Calculated properties

When wurtzite ZnS is calculated with PBEsol, the C33 is 150.4 GPa, the C44 is 28.49 GPa, the Poisson's ratio (Hill) is 0.311, the aggregate compressional wave velocity VP is 5.435 km s⁻¹, the polycrystalline transverse sound velocity is 2.845 km s⁻¹ and the θD from elastic constants is 353.5 K. When it is measured, the C33 is 140 GPa (single crystal, ultrasonic), the C44 is 28.6 GPa and the Poisson's ratio is 0.31 (single crystal). When ZnS (F-43m) is measured, the longitudinal speed of sound is 5.398 km/s (295 K, Voigt-Reuss-Hill average of measured elastic constants) and the transverse speed of sound is 2.78 km/s (from the shear modulus and density). When ZnS (phase not stated) is measured, the Debye temperature is 315 K. When tetragonal ZrO2 (space group #137) is calculated with AM05, the C33 is 333.9 GPa, the C44 is 37.14 GPa, the Poisson's ratio (Hill) is 0.323, the aggregate compressional wave velocity VP is 7.080 km s⁻¹, the polycrystalline transverse sound velocity is 3.624 km s⁻¹ and the θD from elastic constants is 540.2 K. Experiment gives ZrO2 (P42/nmc) a Poisson's ratio of 0.31 (298 K, partially stabilised with 3 mol% Y2O3). Experiment gives ZrO2 (phase not stated) a longitudinal speed of sound of 7020 m/s (ceramic, sample density 5.70 g/cm3) and a transverse speed of sound of 3660 m/s (ceramic, sample density 5.70 g/cm3). We ran r2SCAN on InBPSb (space group R3m) and found that its C33 is 189.0 GPa, its C44 is 40.11 GPa, its Poisson's ratio (Hill) is 0.235, its Vickers hardness HV from an empirical formula is 7.452 GPa, its aggregate compressional wave velocity VP is 5.200 km s⁻¹ and its polycrystalline transverse sound velocity is 3.060 km s⁻¹. When tetragonal B2AlSb3 (space group #119) is calculated with PBEsol, the C33 is 146.5 GPa, the C44 is 57.18 GPa, the Poisson's ratio (Hill) is 0.240, the Vickers hardness HV from an empirical formula is 7.747 GPa, the aggregate compressional wave velocity VP is 5.296 km s⁻¹ and the polycrystalline transverse sound velocity is 3.095 km s⁻¹. When trigonal GaAlN2 (space group #156) is calculated with LDA, the C33 is 401.4 GPa, the C44 is 101.8 GPa, the Poisson's ratio (Hill) is 0.255, the Vickers hardness HV from an empirical formula is 17.86 GPa, the aggregate compressional wave velocity VP is 8.620 km s⁻¹ and the polycrystalline transverse sound velocity is 4.944 km s⁻¹. We ran PBEsol on AlB2-type HfB2 (space group P6/mmm) and found that its C33 is 477.1 GPa, its C44 is 280.0 GPa, its Poisson's ratio (Hill) is 0.134, its aggregate compressional wave velocity VP is 7.315 km s⁻¹, its polycrystalline transverse sound velocity is 4.755 km s⁻¹ and its θD from elastic constants is 727.1 K. When HfB2 (P6/mmm) is measured, the Poisson's ratio is 0.118 and the Debye temperature is 550 K. We ran PBEsol on ScInN2 (space group P-6m2) and found that its C33 is 250.6 GPa and its C44 is 97.57 GPa. We ran GFN1-xTB (tight binding) on NbW3Se8 (space group P-6m2) and found that its C33 is 88.14 GPa, its C44 is 9.64 GPa and its Poisson's ratio (Hill) is 0.272. We ran PBE+D3(BJ) on GeSSe (space group P3m1) and found that its C33 is 34.32 GPa, its C44 is 10.58 GPa and its Poisson's ratio (Hill) is 0.267. When Y6PbSn (space group P4/mmm) is calculated with PBE, the C33 is 72.30 GPa and the C44 is 28.84 GPa. When trigonal ZrSiC2 (space group #156) is calculated with PBE, the C33 is 321.5 GPa, the C44 is 2.86 GPa, the Poisson's ratio (Hill) is 0.405 and the orientationally averaged effective hole mass (harmonic average) is 1.060 m_e. We ran rev-vdW-DF2 on hexagonal WTaTe4 (space group #187) and found that its C33 is 44.99 GPa, its C44 is 18.27 GPa and its Poisson's ratio (Hill) is 0.213. We ran PBEsol on YAlN2 (space group R-3m) and found that its C33 is 433.9 GPa, its C44 is 123.4 GPa, its Poisson's ratio (Hill) is 0.266, its aggregate compressional wave velocity VP is 8.031 km s⁻¹, its polycrystalline transverse sound velocity is 4.533 km s⁻¹ and its θD from elastic constants is 669.0 K. We ran PBEsol on tetragonal Ba2ScTaO6 (space group #123) and found that its C33 is 273.1 GPa, its C44 is 88.99 GPa, its Poisson's ratio (Hill) is 0.240, its aggregate compressional wave velocity VP is 6.399 km s⁻¹, its polycrystalline transverse sound velocity is 3.744 km s⁻¹ and its θD from elastic constants is 515.2 K. When BiGaO3 (space group R3c) is calculated with LDA, the C33 is 198.1 GPa, the C44 is 53.25 GPa, the Poisson's ratio (Hill) is 0.321, the aggregate compressional wave velocity VP is 4.827 km s⁻¹, the polycrystalline transverse sound velocity is 2.478 km s⁻¹ and the θD from elastic constants is 364.2 K. We ran PBE+D4 on trigonal BAlAsBi (space group #156) and found that its C33 is 182.6 GPa, its C44 is 34.57 GPa, its Poisson's ratio (Hill) is 0.225, its aggregate compressional wave velocity VP is 4.730 km s⁻¹, its polycrystalline transverse sound velocity is 2.816 km s⁻¹ and its θD from elastic constants is 331.9 K. We ran LDA on AlGa2Sb3 (space group P3m1) and found that its C33 is 112.6 GPa, its C44 is 29.92 GPa, its Poisson's ratio (Hill) is 0.250, its Vickers hardness HV from an empirical formula is 5.090 GPa, its aggregate compressional wave velocity VP is 4.388 km s⁻¹ and its polycrystalline transverse sound velocity is 2.532 km s⁻¹. When hexagonal TiMoS4 (space group #187) is calculated with GFN1-xTB (tight binding) (remark: doubtful: it relaxed to a cell whose proportions differ from the given one's by over 8%), the C33 is 81.63 GPa and the C44 is 3.42 GPa. When wurtzite InAs (space group P63mc) is calculated with r2SCAN, the C33 is 116.9 GPa, the C44 is 23.38 GPa, the Poisson's ratio (Hill) is 0.289, the Vickers hardness HV from an empirical formula is 4.329 GPa, the aggregate compressional wave velocity VP is 4.173 km s⁻¹ and the polycrystalline transverse sound velocity is 2.271 km s⁻¹. In experiments on InAs (F-43m), the Poisson's ratio is 0.282 (isotropic average of measured elastic constants), the longitudinal speed of sound is 4.28 km/s and the transverse speed of sound is 2.35 km/s. In experiments on InAs (sphalerite, F-43m), the Vickers hardness is 3.3 GPa. When trigonal Si3CGe2 (space group #156) is calculated with PBE, the C33 is 231.8 GPa and the C44 is 57.60 GPa. When wurtzite AlAs (space group P63mc) is calculated with PBE+D3(BJ), the C33 is 150.9 GPa and the C44 is 31.34 GPa. We ran PBE+D3(BJ) on trigonal Mg2AsCl (space group #156) and found that its C33 is 95.04 GPa and its C44 is 10.08 GPa. We ran PBEsol on trigonal WMoN2 (space group #156) and found that its C33 is 681.0 GPa and its C44 is 50.47 GPa. When hexagonal TaMoS2Se2 (space group #187) is calculated with rev-vdW-DF2, the C33 is 55.77 GPa and the C44 is 11.42 GPa.